Calculated properties

1. MoSSe in Pmma, neutral S-on-Se antisite, calculated in a cell of 24 atoms: DD-PBE0 theoretical widest gap near the Fermi level 1.164 eV, theoretical gap between filled and empty levels 1.164 eV [experimental value: MoSSe (P3m1): optical gap 1.68 eV (film, 1 layer, photoluminescence)]
2. MnRuNiAl in F-43m, neutral Al-on-Ru antisite, supercell size: 32 atoms, reference: pure elements: DFT-r2SCAN defect formation energy 0.41 eV
3. BaGaAl in P-6m2, (11-20) slab, slab thickness = 13.3 Å: SCAN+rVV10 theoretical band gap 0.00 eV
4. Zr6B2CS3 in C2/m: DFT-r2SCAN density of states within about 0.4 eV of the Fermi level 0.319 states/eV per atom
5. HgZnTe2 in Pmn2_1, (100) slab, slab thickness = 4.4 Å: DFT-HSE06 electron affinity 3.22 eV
6. Pd3S in Cmcm: DFT-PBEsol density of states within about 0.4 eV of the Fermi level 0.544 states/eV per atom
7. Ir2Co3 in I4/mmm, (110) slab, slab thickness = 3.7 Å: DFT-r2SCAN (remark: doubtful) work function 5.04 eV
8. HfZr6In in P-6m2, Ta substitutional on Zr (site 1 of 2), dopant: Ta, 5.56%: r2SCAN-L density of states within about 0.4 eV of the Fermi level 0.996 states/eV per atom
9. Li4TaNbV2S8 in Imm2: MS0 (remark: doubtful: it includes the strain energy of another functional's geometry) energy of mixing from Li2NbVS4 and Li2TaVS4 in the P-6m2 structure -0.886 meV/atom
10. V5Co in Cmmm, neutral C interstitial, 36-atom cell: r2SCAN+rVV10 density of states within about 0.4 eV of the Fermi level 0.979 states/eV per atom
11. Ba2SrS3, thin film exposing the (100) face, approximately 11 Å thick, {110} in cubic notation, with lead replacing the outermost barium: DFT-HSE06 theoretical band gap 1.63 eV
12. Pb4SnS5 in C2/m, (110) slab, slab thickness = 7.8 Å: HISS+SOC ionization potential 5.41 eV
13. NbCo6Al5 in Cmmm: SevenNet-l3i5 (machine-learned potential) lowest optical phonon at the zone centre (negative if imaginary) 118.3 cm⁻¹
14. La2PtSn2 in C2/m, (010) slab, slab thickness = 4.6 Å: DFT-PBEsol surface energy 1.13 J/m²
15. Ru2CoNi2Al5 in P4/mmm, (110) surface, 4.2 Å film: DFT-r2SCAN spin polarisation near the Fermi level -10.02 %, largest spin moment on one atom 1.345 μB
16. TiW4 in I4/m, (100) surface, 10.6 Å film: EAM (force field) surface energy 2.42 J/m²
17. Zr3RhGa5 in P-62m: HISS density of states within about 0.2 eV of the Fermi level 0.271 states/eV per atom
18. ZnAg in Fd-3m: DFT-HSE06 bulk modulus 88 GPa
19. Fe3Ni2 in Pmna, (100) slab, slab thickness = 4.0 Å: DFT-HSE06 (remark: doubtful: the cells may be in different spin or electronic states, so their differences needn't come from the stated change) work function 4.30 eV
20. Ti2PdN in R-3m, neutral Pd vacancy, 28-atom cell: r2SCAN+SOC (remark: doubtful: the average over energy may be far from the value at the Fermi level itself, and can even change the other way) density of states within about 0.4 eV of the Fermi level 0.659 states/eV per atom
21. PtTiNb2S8 in P3m1, neutral S interstitial, 36-atom cell, from the pure elements: MACE-MPA-0 (machine-learned potential) (remark: doubtful: it includes the strain energy of another functional's geometry) defect formation energy 1.87 eV
22. Cs2MgBr4 in I4/mmm, (100) surface, 8.0 Å film: DFT (LDA) ionization potential 5.59 eV
23. GeBiTe3 in P-1, Ga substitutional on Ge, 1 in every 6 substituted: MACE-MPA-0 (machine-learned potential) substitution energy -0.31 eV
24. Nb6Al7 in R-3m, Co substitutional on Al (6-fold site), 1 in every 28 substituted: r2SCAN+rVV10 substitution energy -0.64 eV
25. Mg2YCu2Ge2 in R-3m, (11-20) surface, 4.2 Å film: DFT-r2SCAN theoretical band gap 0.00 eV
26. Cs2SrSn2Se4 in C2/m, (010) slab, slab thickness = 4.2 Å: DFT-HSE06 (remark: doubtful: the cells may differ in a second way, such as a distortion that only some of them made, so their differences needn't come from the stated change) theoretical band gap 1.81 eV
27. Fe5Ga in C2/m: DFT-r2SCAN volume 11.9 Å³ per atom
28. Y2Lu2S3O4 in Amm2: DFT-HSE06 theoretical band gap 3.12 eV
29. Sc5AsSe5 in C2/m, (010) slab, slab thickness = 8.1 Å: DFT-HSE06 density of states within about 0.2 eV of the Fermi level 0.233 states/eV per atom
30. In6GaB3P4As6 in C2: DFT-r2SCAN energy of formation -0.09 eV per atom
31. Y3NiIn5 in P31m, neutral Y vacancy, 27-atom cell: DFT-PBEsol density of states within about 0.4 eV of the Fermi level 0.485 states/eV per atom
32. Ba2In2O5 in Pmm2, Cd substituting for In (6-fold site), 25% Cd: DFT-PBEsol (remark: doubtful) net spin moment of the cell 0.374 μB, largest spin moment on one atom 0.075 μB